HSE06 run on palladium monosilicide in F-43m, #216 finished: average DOS within approximately ±0.2 eV of the Fermi level = 0.369 states/eV per atom, avg. Fermi velocity v_F = 11.71 10⁵ m/s, total energy with respect to the Pnma structure = 617.9 meV/atom
HSE06 run on Hg5BeS3Se3 in P3m1, #156 finished: calculated minimum direct band gap = 0.235 eV
PBEsol run on intermetallic TiTa4Cr5 in P4/mmm, #123 finished: average DOS within approximately ±0.2 eV of the Fermi level = 1.222 states/eV per atom
WC run on intermetallic Cu3Mg in Pm-3m, #221 (remark: doubtful) finished: avg. Fermi velocity v_F = 10.28 10⁵ m/s
PBEsol run on intermetallic Fe4CoGa5 in P4/mmm, #123 finished: a = 2.851 Å, c = 14.25 Å, density ρ = 9.044 g/cm^3, ⟨d_NN⟩ = 2.467 Å, smallest first-neighbour distance of cobalt = 2.469 Å, maximum distance from Co to its first-shell neighbors = 2.469 Å
PET-OMat-S (machine-learned potential) run on D022 zirconium trialuminide finished: enthalpy of formation = -0.46 eV atom⁻¹; vs lab value: ZrAl3 (D023 tetragonal (tI16), I4/mmm): formation enthalpy = -0.5348 eV/atom (298 K, solution calorimetry in liquid Al)
MS-PBEl run on lithium disulfide in P6_3/mmc, #194, biaxial ε_∥ = +4.5%, (0001) plane finished: calculated band gap = 1.92 eV
AM05 run on intermetallic CoAgSn6 in R-3, #148 finished: cell volume per atom = 23.5 Å^3/atom